Simulation summary

When Be1 N4 Sc2 Si1 (No. 121) is calculated with GGA-PBEsol, the electron effective mass m* is 0.49 m₀.
We ran WC on Ag1 Cd2 Cu3 Se8 Si2 (No. 5) (remark: doubtful: it includes the strain energy of another functional's geometry) and found that its E<sub>form</sub> is -0.34 eV per atom.
We ran TM on F2 I1 Na1 Sn1 (No. 11) and found that its electron effective mass m* is 0.73 m₀.
We ran r²SCAN on Mn2 P2 Y1 (No. 139) (remark: doubtful: it relaxed to a cell whose proportions differ from the given one's by over 8%) and found that its cell volume per atom is 14.8 Å3/atom.
We ran r²SCAN on HfO2 (Pmn21) and found that its cell volume per atom is 11.1 Å3/atom. In the lab, HfO2 (P21/c) shows a volume of 11.53 Å³/atom (diffraction).
We ran r2SCAN+D3(BJ) on C<sub>6</sub>H<sub>8</sub>B<sub>2</sub>Te<sub>4</sub> (No. 2) (at 2 GPa) and found that its electron effective mass m* is 0.88 m₀.
We ran GGA-PBEsol on Mg1 Pb3 S4 (No. 123) ((001) plane strained biaxially by +1%) (remark: doubtful: the gap is so narrow that the bands may be inverted) and found that its electron effective mass m* is 0.13 m₀.
We ran revTPSS on Cu1 Ni1 (No. 221) and found that its cell volume per atom is 10.8 Å3/atom.
We ran HSE on Mo1 N1 (No. 62) and found that its density of states within about 0.2 eV of the Fermi energy is 0.247 states/eV per atom.
We ran DFT-LDA on an isolated sheet of In1 Si1 Te3 (under an in-plane biaxial strain of -3%) and found that its harmonic average of the effective mass of holes over crystal directions is 0.228 m₀, its elastic strain energy is 19.47 meV/atom and its mean normal membrane stress (tension positive) is -2.536 N/m.
We ran rVV10 on InSbSe2 (R3m) and found that its E<sub>form</sub> is -0.30 eV per atom.
When La1 Lu1 O8 V2 (No. 119) is calculated with GGA-PBEsol, the electron effective mass m* is 1.16 m₀.
We ran r²SCAN on Cl1 Hg1 I3 In2 Pb1 (No. 2) (P1 ordered phase, 47% dissimilar pairs) and found that its E<sub>form</sub> is -0.73 eV per atom.
When Ga1 Mn2 Nb1 (No. 225) is calculated with r2SCAN+SOC, the magnetic moment is 1.39 Bohr magnetons per atom.
When In6 K1 (No. 221) is calculated with PET-OMAD-S (machine-learned potential), the lowest optical-branch frequency at the BZ center (negative for an imaginary mode) is -42.60 1/cm.
When 1T-NbSe2 (P-3m1) (+2.4% uniaxial strain along [11-20], other dimensions held) is calculated with mBEEF, the density of states within about 0.2 eV of the Fermi energy is 0.636 states/eV per atom and the mean Fermi speed is 4.295 10⁵ m/s.
When C8H7Cl4N2O2 (P21/m) (at 1.5 GPa) is calculated with HSE06+D3(BJ), the density of states within about 0.4 eV of the Fermi energy is 0.034 states/eV per atom.
When Nb3Pt2 (P63/mmc) is calculated with PBEsol+SOC, the density of states within about 0.2 eV of the Fermi energy is 0.952 states/eV per atom.
We ran OFR2 on C12H16NiO2S8 (P-1) and found that its calculated minimum direct energy gap is 0.610 eV.
We ran GGA-PBEsol on Al2MoO6 (P-31m) (remark: without LO-TO splitting) and found that its highest optical phonon frequency at Γ is 831 1/cm.
When In1 Te1 Tl1 (No. 12) is calculated with OFR2 (remark: doubtful: it includes the strain energy of another functional's geometry), the E<sub>form</sub> is -0.27 eV per atom.
When LuOH (R-3m) is calculated with GAM, the single-crystal elastic constant C33 is 163.0 GPa, the single-crystal elastic constant C44 is 47.68 GPa, the Poisson's ratio (Voigt–Reuss–Hill average) is 0.310, the isotropic aggregate V<sub>P</sub> is 4.577 km s⁻¹, the polycrystalline transverse sound velocity is 2.401 km s⁻¹ and the Debye temperature (elastic) is 345.0 K.
When F4 O2 Rb2 Te1 (No. 87) (-2.25% strain along [100], no Poisson relaxation) is calculated with GW (G0W0@r2SCAN), the calculated minimum direct energy gap is 7.484 eV and the median of the energy distribution of optical transitions is 17.62 eV.
When Hg1 Se5 Sn4 (No. 87) is calculated with PET-OMat-S (machine-learned potential) (remark: without LO-TO splitting), the highest optical phonon frequency at Γ is 118 1/cm.
We ran HSE on Ca1 Cl6 K2 Pb1 (No. 225) and found that its E<sub>form</sub> is -1.90 eV per atom.
When Cs2 F6 Na1 Rh1 (No. 225) is calculated with TPSSh, the calculated band-gap energy is 3.56 eV.
We ran HSE12s on In1 Pd2 Ti1 (No. 123) and found that its density of states within about 0.2 eV of the Fermi energy is 0.342 states/eV per atom and its mean Fermi speed is 4.998 10⁵ m/s.
We ran MACE-MPA-0 (machine-learned potential) on Mn2 Pd5 Si1 (No. 55) (remark: not the ground state) and found that its B<sub>0</sub> is 157 GPa.
We ran HSE on Cd1 Mg1 S1 Se1 (No. 160) (constrained to the MgZnSSe lattice) and found that its calculated band-gap energy is 2.44 eV.
When Cl3 Ge1 H4 N1 (No. 146) is calculated with rev-vdW-DF2, the cell volume per atom is 17.0 Å3/atom.
We ran r²SCAN on Hg3 S1 Se2 (No. 156) and found that its theoretical density is 7.683 g/cm3, its mean NN distance is 2.633 Å, its length of lattice vector a is 4.317 Å, its cell length c is 21.21 Å and its avg. NN distance at the Hg site (4 neighbors) is 2.647 Å.
When CaCu5As4 (P-3m1) is calculated with BLYP, the density of states within about 0.2 eV of the Fermi energy is 0.465 states/eV per atom.